Computed values

In the lab, InSe (R3m) shows an electron mass of 0.138 m_e (gamma polytype, rhombohedral, in the basal plane, cyclotron mass measurement). Within PBE+D3(BJ), InSe (indium selenide) (R3m, No. 160) is found to have a conduction-band effective mass of 0.07 m0. Within RPBE, KO4Br (I41/a, No. 88) is found to have a conduction-band effective mass of 0.93 m0. Within HSE06+D3(BJ), a neutral Sn vacancy (site 2 of 2) in MgCdSn2O6 (Cm) (30-atom cell) is found to have a calculated energy of the lowest unoccupied state relative to the highest occupied state of 0.784 eV, a net spin magnetization integrated over the cell of 4 μ_B and a max. atomic spin moment m_s of 0.909 μ_B. Within rev-vdW-DF2, intermetallic LiGa (Fd-3m, No. 227) is found to have a D(E) averaged from about 0.4 eV below to about 0.4 eV above E_F of 0.195 states/eV per atom. Measurements on SrHfO3 (cubic perovskite, Pm-3m) find a band gap of 6.1 eV. Within PBEsol, tetragonal SrHfO3 (I4/mcm, No. 140) is found to have a calculated band gap of 4.19 eV. Ga_Cu (next to 4 Al, 4 Cu and 4 Pd) in intermetallic FePd3Cu3Al (P-4m2, No. 115) (dopant: Ga, 8.33%) was studied in PBEsol, where its D(E) averaged from about 0.4 eV below to about 0.4 eV above E_F equals 0.632 states/eV per atom, its spin polarization P close to the Fermi level equals -54.17 %, its net spin magnetization integrated over the cell equals 13.86 μ_B and its max. atomic spin moment m_s equals 3.072 μ_B. Within r2SCAN+D3(BJ)-ATM, Rh2O3(II)-type In2O3(010) (11.0 Å thick) is found to have an E_surf of 1.73 J m⁻². Within PBEsol, intermetallic V2MnFe(110) (P4/mmm, No. 123) (8.0 Å thick) (remark: doubtful) is found to have a max. atomic spin moment m_s of 0.454 μ_B.